DFT results

Al7Ni (space group #139) by PBEsol → calculated band gap 0.00 eV
ReMo2TiTe8 (space group #187), under 4 GPa pressure by optB88-vdW → D(E) averaged from about 0.4 eV below to about 0.4 eV above EF 0.458 states/eV per atom
Bi2Te3, atomically thin sheet, ε_biax = +2% in plane by PBEsol → min. optical phonon freq. at Γ (imag. as negative) 38.10 cm⁻¹
ordered Nb0.5Ta0.5Si (space group #123) by PBE → stiffness matrix element C13 47.23 GPa, stiffness matrix element C33 374.9 GPa, stiffness matrix element C44 30.43 GPa, VRH Poisson's ratio 0.320, vL (polycrystal) 5.504 km s⁻¹, transverse elastic wave velocity in the polycrystal 2.834 km s⁻¹
Sn2CuAuPt4 (space group #38) by LDA → E_f -0.22 eV atom⁻¹
ordered LaGa0.5Al0.5S3 (space group #123) by PBEsol → volume per atom 20.1 Å3/atom
hcp Ag (space group P63/mmc) by PET-MAD-S 1.6 (machine-learned potential) → volume per atom 17.5 Å3/atom; vs measured: volume 17.81 Å³/atom (diffraction)
ordered SrZr0.5Ti0.5O3 (space group #87) by PBE → density 5.176 g cm⁻³, mean nearest-neighbor separation 2.125 angstrom, unit-cell parameter a 5.683 angstrom, lattice parameter c 8.152 angstrom, closest interatomic contact involving titanium 1.983 angstrom